Computed values

We ran GLLB-SC on ScGe2SbTe5 (P3m1, #156) (+1% biaxial strain in the (0001) plane) and found that its computed Eg^dir is 0.697 eV. When ReCl6 (R-3) (-3% uniaxial strain along [0001], other dimensions held) is calculated with LDA, the electronic density of states near the Fermi level (within about 0.2 eV) is 0.711 states/eV per atom and the largest on-site spin moment is 0.001 μ_B. In the lab, HfCl4 (P2/c) shows a volume of 27.35 Å³/atom (diffraction). When HfCl4 (P2/c, #13) is calculated with PBE+D3(BJ), the volume per atom is 27.3 Å3/atom. We ran PBEsol on NaCrNbS4 (P2/m, #10) and found that its electronic density of states near the Fermi level (within about 0.2 eV) is 0.262 states/eV per atom, its near-EF spin polarization is -59.80 % and its largest on-site spin moment is 2.550 μ_B.